B1 AgBr, at 2 GPa by PET-OMAD-S (machine-learned potential) → volume 22.0 Å³ per atom [observed: AgBr (Fm-3m) at ambient pressure: volume = 24.04 Å³/atom (diffraction)]
CdO (space group Fm-3m), at 8 GPa by PET-OMAD-S (machine-learned potential) → volume 12.3 Å³ per atom [observed: CdO (Fm-3m) at ambient pressure: volume = 12.94 Å³/atom (diffraction)]